First-principles data

crystal, space group, case, method, remark, result, experiment
Hf2GeSb, R3m, "Bi at the Sb position, 1 in every 13 substituted", r2SCAN, -, lattice constant a 3.907 Å; lattice constant c 20.08 Å; mean distance from the doped site to its 6 nearest neighbours 2.979 Å; change in volume per atom 0.258 %, -
GaNbO4, Pnc2, -, HSE06, -, lattice constant a 4.911 Å; lattice constant b 4.644 Å; lattice constant c 5.579 Å; density 5.915 g/cm³; mean distance to the nearest neighbour 1.907 Å; shortest distance between two atoms 1.870 Å, -
RhPt4, I4/m, -, r2SCAN, -, lattice constant a 6.195 Å; lattice constant c 3.914 Å; density 19.53 g/cm³; mean distance to the nearest neighbour 2.759 Å; shortest distance between two atoms 2.758 Å, -
ScAuIn, -, "(11-20) film, thickness ≈ 9 Å", PBEsol, -, lattice constant a 3.195 Å; lattice constant b 8.061 Å; mean distance to the nearest neighbour 2.796 Å; height between the outermost atoms 7.912 Å, -
ordered Hf0.5Ti0.5MoN, Pm, -, r2SCAN, -, lattice constant a 4.790 Å; lattice constant b 3.000 Å; lattice constant c 5.313 Å, -
monazite-type BiPO4, P21/c, -, r2SCAN, -, lattice constant a 6.487 Å; lattice constant b 6.965 Å; lattice constant c 8.175 Å; β of the conventional cell 126.5 °, "b = 6.941 Å (300 K, powder neutron diffraction, on the paper's own axes)"
Zr2Cu2Zn, P4/mbm, -, r2SCAN, -, lattice constant a 6.878 Å; lattice constant c 3.573 Å, -
HfCu4Zn4, I4/mmm, -, r2SCAN, -, lattice constant a 8.442 Å; lattice constant c 3.471 Å; density 9.320 g/cm³; mean distance to the nearest neighbour 2.592 Å; shortest distance between two atoms 2.522 Å, -
ordered Hg0.5Zn0.5Se, Pmn21, -, HSE06, -, lattice constant a 4.184 Å; lattice constant b 8.405 Å; lattice constant c 5.934 Å, -
ZrSSe, P3m1, "As substituting for Se (site 4 of 4), 8.33% As", r²SCAN+D3(BJ), -, lattice constant a 3.722 Å; lattice constant c 23.90 Å; mean distance from the doped site to its 3 nearest neighbours 2.658 Å; change in volume per atom -0.902 %, -
Sc2NiGa, -, "(110) film, about 9 Å thick (on the ordered crystal's own axes)", PBEsol, -, lattice constant a 4.528 Å; lattice constant b 6.521 Å; mean distance to the nearest neighbour 2.624 Å; height between the outermost atoms 6.898 Å, -
Mg3Rh3In, R-3m, "Cu at the Rh position, 1 in every 12 substituted", r2SCAN, -, lattice constant a 8.805 Å; lattice constant c 5.359 Å; mean distance from the doped site to its 8 nearest neighbours 2.736 Å; change in volume per atom 0.063 %, -
ilmenite-type ZnGeO3, R-3, "Mn substituting for Ge, 1 in 8", HSE06, -, lattice constant a 4.961 Å; lattice constant c 13.89 Å; mean distance from the doped site to its 6 nearest neighbours 1.894 Å; change in volume per atom -0.144 %, -
TaNbSi3C5, P3m1, -, r2SCAN, -, lattice constant a 3.186 Å; lattice constant c 13.56 Å, -
Ti3Ni4Si4, C2/m, -, r2SCAN, -, lattice constant a 7.287 Å; lattice constant b 12.11 Å; lattice constant c 3.705 Å, -
HfNbCS, P-6m2, -, PBEsol, -, lattice constant a 3.316 Å; lattice constant c 11.66 Å; density 9.438 g/cm³; mean distance to the nearest neighbour 2.325 Å; shortest distance between two atoms 2.229 Å, -
BaIn4Ga3, P4/mmm, "Sr at the Ba position, 1 in every 4 substituted", r2SCAN, -, lattice constant a 4.969 Å; lattice constant c 8.269 Å; mean distance from the doped site to its 18 nearest neighbours 3.719 Å; change in volume per atom -0.607 %, -
CaPb2O2Cl2, -, "Sn at the Pb position in a sheet, 1 in every 10 substituted", HSE06, -, lattice constant a 3.849 Å; lattice constant b 12.82 Å; height between the outermost atoms 3.878 Å; mean distance from the doped site to its 3 nearest neighbours 2.159 Å; change in area per atom -0.320 %, -
SrPtGa, P-6m2, "Si at the Ga position, 1 in every 8 substituted", r2SCAN, -, lattice constant a 4.295 Å; lattice constant c 4.533 Å; mean distance from the doped site to its 3 nearest neighbours 2.376 Å; change in volume per atom -0.569 %, -
Sc2TiAs3, I4/mmm, -, r2SCAN, -, lattice constant a 3.804 Å; lattice constant c 16.08 Å; density 5.173 g/cm³; mean distance to the nearest neighbour 2.648 Å; shortest distance between two atoms 2.613 Å, -
CsAuTeSe2, C2/c, -, HSE06, -, lattice constant a 6.884 Å; lattice constant b 13.88 Å; lattice constant c 8.084 Å; density 5.488 g/cm³; mean distance to the nearest neighbour 2.693 Å; β of the conventional cell 105.4 °, -
cubic CaSiO3 perovskite, Pm-3m, "Y at the Ca position, 25% Y-doped", r2SCAN, doubtful: the cell's symmetry or starting geometry may have kept it from a lower structure, lattice constant a 3.603 Å; mean distance from the doped site to its 12 nearest neighbours 2.529 Å; change in volume per atom 2.733 %, -
Fe4PdNi7, P-1, -, r2SCAN, -, lattice constant a 4.409 Å; lattice constant b 5.037 Å; lattice constant c 6.628 Å, -
CaPtH4, Immm, -, HSE06, -, lattice constant a 3.926 Å; lattice constant b 4.820 Å; lattice constant c 6.928 Å; density 6.059 g/cm³; mean distance to the nearest neighbour 1.792 Å; shortest distance between two atoms 1.634 Å, -
Hf2ZrNbS8, Pm, -, r²SCAN+D3(BJ), -, lattice constant a 5.855 Å; lattice constant b 3.565 Å; lattice constant c 12.40 Å, -
Mg3Pb5S8, Amm2, "Be substituting for Mg (site 1 of 2), 1 in 6", r2SCAN, -, lattice constant a 5.824 Å; lattice constant b 7.950 Å; lattice constant c 16.42 Å; mean distance from the doped site to its 6 nearest neighbours 2.715 Å; change in volume per atom 1.018 %, -
ZrTiSnS6, P3m1, "Ta at the Ti position, 1 in every 4 substituted", r²SCAN+D3(BJ), -, lattice constant a 3.588 Å; lattice constant c 17.52 Å; mean distance from the doped site to its 6 nearest neighbours 2.478 Å; change in volume per atom 0.131 %, -
Ba2Rh3PdSb4, C222, "Ge substituting for Sb (site 2 of 3), 1 in 12", r2SCAN, -, lattice constant a 6.643 Å; lattice constant b 6.680 Å; lattice constant c 10.48 Å; mean distance from the doped site to its 4 nearest neighbours 2.567 Å; change in volume per atom -1.111 %, -
ordered TiW0.5Mo0.5Te4, P-6m2, "Nb at the W position, 1 in every 4 substituted", rVV10, -, lattice constant a 3.706 Å; lattice constant c 27.79 Å; mean distance from the doped site to its 6 nearest neighbours 2.826 Å; change in volume per atom 0.291 %, -
SnGe5, P21/m, "Si at the Sn position, 1 in every 8 substituted", r2SCAN, -, lattice constant a 7.119 Å; lattice constant b 4.102 Å; lattice constant c 10.05 Å; mean distance from the doped site to its 4 nearest neighbours 2.429 Å; change in volume per atom -1.330 %, -
SnMoTe4, P-6m2, -, r²SCAN+rVV10, -, lattice constant a 3.640 Å; lattice constant c 14.91 Å, -
HfSeTe, P3m1, -, r²SCAN+D3(BJ), -, lattice constant a 3.856 Å; lattice constant c 26.05 Å, -